DFT results

| formula | symmetry | system | functional | average volume per atom [Å3/atom] | expt. |
|---|---|---|---|---|---|
| Ta4Nb5 | P-3m1 | - | GGA-PBEsol | 17.6 | - |
| Sn2SeTe | Cm | -0.5% uniaxial strain along [100] | rev-vdW-DF2 | 29.8 | - |
| Ta2Ge | I4/mmm | - | r2SCAN+SOC | 17.0 | - |
| Ag2HgPbS2Te2 | Aem2 | - | r²SCAN | 29.8 | - |
| RhBiSe | P2_13 | ε_biax = +3% in the (111) plane | HSE | 21.5 | - |
| NbCuCo | P63/mmc | - | r2SCAN+rVV10 | 13.1 | - |
| InAl4Sb2As3 | I-4m2 | - | GGA-PBEsol | 26.3 | - |
| Al2ZrO5 | Cmcm | - | SCAN+rVV10 | 11.0 | - |
| Hg3Zn2CdSe3Te3 | Cm | - | GGA-PBEsol | 29.3 | - |
| Y7Ir2Te2 | Imm2 | - | PET-OMAD-S (machine-learned potential) | 25.9 | - |
| Sb2SnTeSe4 | P1 | - | r²SCAN | 36.7 | - |
| NbSTe | F-43m | - | SevenNet-0 (machine-learned potential) | 24.9 | - |
| Cd4Zn2S3Te3 | Cm | - | r²SCAN | 27.8 | - |
| Hf4NiGaN2 | P-6m2 | - | r²SCAN | 14.7 | - |
| Ag2In2Te3Se | Pc | - | r²SCAN | 32.5 | - |
| PbSi7C3Ge5 | R3m | at 8 GPa | GGA-PBEsol | 16.6 | - |
| MnCo2B4 | Immm | - | r²SCAN | 7.6 | - |
| vanadium aluminum carbide MAX phase | P6_3/mmc | ε_biax = +2.25% in the (10-10) plane | SevenNet-l3i5 (machine-learned potential) | 12.4 | - |
| Fe9Se10 | P-1 | - | r²SCAN | 21.8 | - |
| Ti4TaC5 | I4/m | at 15 GPa | r²SCAN | 9.9 | - |
| TiTa2WS8 | P2/m | - | r2SCAN+D3(BJ)-ATM | 19.1 | - |
| MnAgCuAl | F-43m | ε_biax = +2% in the (001) plane | r²SCAN | 14.8 | - |
| In4BPAs4 | Imm2 | - | r²SCAN | 24.5 | - |
| Sr3GeS | Pm-3m | - | PBEsol+SOC | 34.1 | - |
| Co3CuAl4 | P4/mmm | - | SevenNet-0 (machine-learned potential) | 12.1 | - |
| MgZrN2 | I4_1/amd | - | r²SCAN | 11.4 | - |
| α-strontium metasilicate | - | ε_biax = -0.5% in the (010) plane | r²SCAN | 14.9 | unstrained SrSiO3 (C2/c): volume = 14.87 Å³/atom (293 K, diffraction) |
| Pt2B | Pnnm | - | r²SCAN | 13.1 | - |
| CaFeBi2O6 | R3 | - | GGA-PBEsol | 13.0 | - |
| CuIrCoSn | F-43m | - | SevenNet-0 (machine-learned potential) | 14.3 | - |
| Ba2MnN3 | P-1 | - | GGA-PBEsol | 17.0 | - |
| Cd2Al2SiGeO8F2 | C2 | - | GGA-PBEsol | 10.9 | - |